DFT results

Crystal, Symmetry, System, lab value, Functional, Remark, Result
Co6HfZr2Si6, "C2/m, no. 12", -, -, r2SCAN, -, DOS near EF (about ±0.4 eV) 0.496 states/eV per atom
ordered Hf0.8Zr0.2S1.6Te0.4, "C2/m, no. 12", at a pressure of 1 GPa, -, r2SCAN+D3(BJ), -, DOS near EF (about ±0.4 eV) 0.148 states/eV per atom
Pd8In2SnPbSb4, "Cmmm, no. 65", -, -, PBEsol, -, DOS near EF (about ±0.4 eV) 0.483 states/eV per atom
potassium cobalt fluoride (KCoF3), "P4/mmm, no. 123", -, "ordered moment = 3.33 μB (powder, for Co, neutron diffraction)", PBEsol, -, DOS near EF (about ±0.4 eV) 0.691 states/eV per atom; maximum local spin moment 2.633 μB
YLu2Sc3Pd6, "Immm, no. 71", [001] axis strained uniaxially by -1%, -, PBEsol, -, DOS near EF (about ±0.4 eV) 0.661 states/eV per atom; strain energy Es 0.633 meV atom⁻¹; uniaxial stress (tension positive) -1.087 GPa
MnZnCu2Te4, "P-42m, no. 111", -, -, PBEsol, not the ground state, DOS near EF (about ±0.4 eV) 0.516 states/eV per atom; maximum local spin moment 3.559 μB
HfTi2Si3, "C2, no. 5", -, -, MS-PBEl, -, DOS near EF (about ±0.4 eV) 0.399 states/eV per atom
TiCoNiAl, "P4_222, no. 93", -, -, HISS, -, DOS near EF (about ±0.4 eV) 0.508 states/eV per atom
Tl4SiC4, "P6_3mc, no. 186", -, -, PBEsol, -, DOS near EF (about ±0.4 eV) 0.205 states/eV per atom; VRH shear modulus G 27.47 GPa; Young's modulus E in the Hill approximation 74.41 GPa; C11 148.5 GPa; C12 92.27 GPa; C13 46.60 GPa
ordered Hf0.6Ti0.4Se1.8Te0.2, "P3m1, no. 156", at a pressure of 4.5 GPa, -, HSE06, -, DOS near EF (about ±0.4 eV) 0.148 states/eV per atom
CoNi4Ru2Al4, "P3m1, no. 156", -, -, r2SCAN, -, DOS near EF (about ±0.4 eV) 0.666 states/eV per atom; degree of spin polarisation around EF -28.37 %; maximum local spin moment 1.117 μB
ordered HfZrCSe0.5S0.5, "P3m1, no. 156", "P3m1 chemical order, 5% hetero-pairs", -, PBEsol, -, DOS near EF (about ±0.4 eV) 0.200 states/eV per atom; energy per atom referenced to the P-6m2-ordered phase with 32% unlike pairs 2.968 meV atom⁻¹